tetragonal KLiN2O6 (space group No. 81)
functional: r²SCAN
remark: without LO-TO splitting
highest zone-center phonon: 1444 cm⁻¹

rhombohedral LuLiO2 (space group No. 166)
functional: HSE
remark: without LO-TO splitting
highest zone-center phonon: 524 cm⁻¹

LiYSe2 (space group R-3m)
functional: r2SCAN+rVV10
remark: without LO-TO splitting
highest zone-center phonon: 274 cm⁻¹

parapierrotite (TlSb5S8)
functional: r2SCAN+rVV10
remark: without LO-TO splitting
highest zone-center phonon: 346 cm⁻¹

monoclinic Zn2P2S6 (space group No. 12)
functional: r2SCAN+D4
remark: without LO-TO splitting
highest zone-center phonon: 567 cm⁻¹
expt.: highest zone-centre phonon = 580.4 cm⁻¹ (monoclinic layered, 10 K, Raman spectroscopy)

LiPbInSe3 (space group Cmcm)
functional: r2SCAN+rVV10
remark: without LO-TO splitting
highest zone-center phonon: 378 cm⁻¹

KNa(N3)2 (space group Cmme)
functional: r²SCAN
remark: without LO-TO splitting
highest zone-center phonon: 2180 cm⁻¹

orthorhombic Hg2Zn3C4N4Cl2 (space group No. 21)
functional: r2SCAN+rVV10
remark: without LO-TO splitting
highest zone-center phonon: 2264 cm⁻¹

trigonal Pd3P2S8 (space group No. 164)
functional: r²SCAN
remark: without LO-TO splitting
highest zone-center phonon: 722 cm⁻¹
expt.: highest zone-centre phonon = 720 cm⁻¹ (Raman)

orthorhombic SbSeI (space group No. 31)
functional: r2SCAN+rVV10
remark: without LO-TO splitting
highest zone-center phonon: 171 cm⁻¹
expt.: SbSeI (Pnma): highest zone-centre phonon = 207 cm⁻¹ (film, Raman)

K2TeI2Cl4 (space group I4/m)
functional: r2SCAN+rVV10
remark: without LO-TO splitting
highest zone-center phonon: 266 cm⁻¹

monoclinic MoVRbO6 (space group No. 9)
functional: r²SCAN
remark: without LO-TO splitting
highest zone-center phonon: 950 cm⁻¹